rhombohedral GST124 in R-3m, uniaxial strain ε = +1% along [1-100] | PBEsol | lattice parameter along the a axis 4.272 Å | lattice parameter c 38.71 Å | calculated density 6.781 g/cc | mean nearest-neighbor separation 2.973 Å | shortest bond length from Te to its first coordination sphere 2.933 Å | maximum distance from Te to its first-shell neighbors 3.245 Å; vs measured: unstrained GeSb2Te4 (21-layer polytype, R-3m): a = 4.252, c = 41.13 Å (powder, X-ray diffraction); unstrained GeSb2Te4 (stable, layered, R-3m): density 6.467 g/cm³ (calculated from lattice parameters)
cubic LiPF₄ in P-43m | rSCAN | average electron effective mass 2.04 m_0
rhombohedral ordered Ge₁.₅Si₁.₅N₄ in R3 | PET-OMAD-S (machine-learned potential) | mean atomic volume 10 Å3/atom
cubic CrGa₄ in Im-3m | PBEsol | mean atomic volume 17 Å3/atom
cubic manganese monogermanide in P2₁3, (001) in-plane biaxial strain of -1.5% | PBE | total magnetic moment per atom 1.0 μ_B/atom; vs measured: unstrained MnGe (B20, P213): saturation moment per atom 0.95 μB (in a saturating field, 5 K, approximate; field-induced technical saturation above about 13 T, helimagnet, magnetization curves)
AgInW2O8 in P2/c, -2.4% biaxial strain in the (001) plane, other dimensions held | PBE0@PBE | calculated minimum direct band gap 4.499 eV; vs measured: AgInW2O8 (P2/c): band gap 3.12 eV (nanostructure, UV-vis diffuse reflectance)
tetragonal Sr₂TiNbO₆ in P4/mmm | PBEsol | bulk elastic modulus 186 GPa
rhombohedral ordered In₀.₅GaAl₀.₅O₃ in R3 | MACE-MPA-0 (machine-learned potential) | mean atomic volume 10 Å3/atom
tetragonal Sr₂PbTiO₆ in P4mm | PBE | harmonic mean of the directional hole effective masses 1.571 m_0 | total-energy difference E − E_P4/mmm -25.88 meV per atom
14H-silicon carbide in P3m1, (0001) in-plane biaxial strain of -3.6% | GLLB-SC | calculated band-gap energy 2.7 eV; vs measured: unstrained SiC (6H, P63mc): band gap 2.9 eV (300 K, indirect)
orthorhombic MgCd₂STe₂ in Imm2, (100) in-plane biaxial strain of +1% | HSE06@PBE | calculated minimum direct band gap 1.448 eV
monoclinic Cu₂CrO₄ in C2/c | vdW-DF-cx (remark: doubtful: the cells may be in different spin or electronic states, so their differences needn't come from the stated change) | spin polarisation near the Fermi level 33.59 % | maximum spin magnetic moment on a single atom 1.685 μB
GaSbSTe₂, free-standing 2D crystal | PBE | calculated minimum direct band gap 0.761 eV
trigonal ordered Cd₀.₂₅Zn₀.₇₅S₀.₅Se₀.₅ in P3m1 | PET-OMAD-S (machine-learned potential) | mean atomic volume 22 Å3/atom
Co3S4 in Fd-3m, +2% biaxial strain in the (001) plane, other dimensions held | PET-MAD-S 1.6 (machine-learned potential) | E_strain 10.34 meV per atom | ⟨σ_∥⟩ (tension positive) 5.574 GPa
hexagonal ordered Sn₀.₅Ge₀.₅ in P6₃mc, uniaxial strain ε = -0.8% along [11-20] | LDA | mean atomic volume 27 Å3/atom
monoclinic Co₃Ni₄Ag in P2/m | EAM (force field) | lowest optical-branch frequency at the BZ center (negative for an imaginary mode) 97.32 1/cm
monoclinic Ga₆P₃As₂Sb in Cm | MACE-MPA-0+D3(BJ) (machine-learned potential) | Voigt–Reuss–Hill shear modulus 36.23 GPa | E_VRH 93.38 GPa
rhombohedral Au₄AgPdSn₂ in R3m | LDA (VWN) | calculated band-gap energy 0.0 eV
BAl3N4 in Pm | PBE | mean B-site bond distance (CN = 4) 1.686 Å
TaVSi4 in P2, -1% biaxial strain in the (100) plane | LDA | maximum distance from Si to its first-shell neighbors 3.199 Å | ε_⊥ (normal to the (100) plane) 0.441 %
rhombohedral PbZnGeS₄ in R3m | LDA | mean atomic volume 22 Å3/atom
tetragonal Pb₂ZrNbO₆ in P4/mmm, uniaxial strain ∥ [001]: +3%, transverse dimensions constant | PBE | N(E) within ~0.2 eV of E_F 0.365 states/eV per atom | E_strain 10.24 meV per atom | uniaxial stress (tension positive) 7.602 GPa
monoclinic Al₆P₂As₃Sb in Cm | PBE | calculated band-gap energy 1.3 eV
orthorhombic AgGaOS in Pmm2, (010) in-plane biaxial strain of -1.2% | PW91 | N(E) within ~0.2 eV of E_F 0.129 states/eV per atom | E_strain 2.343 meV per atom | ⟨σ_∥⟩ (tension positive) -1.748 GPa
hexagonal molybdenum phosphide in P-6m2 | PBE | N(E) within ~0.2 eV of E_F 0.405 states/eV per atom | Fermi velocity averaged over the Fermi surface 6.009 10⁵ m/s
trigonal Ge₂Sn in P3m1, (0001) in-plane biaxial strain of -0.75% | PBE (remark: doubtful) | E_strain 1.168 meV per atom
Tl2Na2PBr in P4mm, on the lattice of Cs2Na2PBr | PBE | mean nearest-neighbor separation 2.925 Å | average distance from the Tl site to its first coordination shell 4.121 Å
tetragonal strontium carbide in I4/mmm, uniaxial strain ε = +2% along [001] | PBE | mean atomic volume 20 Å3/atom; vs measured: unstrained SrC2 (I4/mmm): volume 19.09 Å³/atom (diffraction)
cubic ordered Hf₀.₅Ti₀.₅O₂ in F-43m | PBE | lowest optical-branch frequency at the BZ center (negative for an imaginary mode) 43.68 1/cm | mean electronic dielectric constant ε_∞ 2.697
monoclinic MgPbGe₂N₄ in Cm, at 2 GPa | revTPSS (remark: doubtful) | harmonic mean of the directional hole effective masses 0.691 m_0
orthorhombic cupric oxide in Cmce | r2SCAN+rVV10 | N(E) within ~0.2 eV of E_F 0.644 states/eV per atom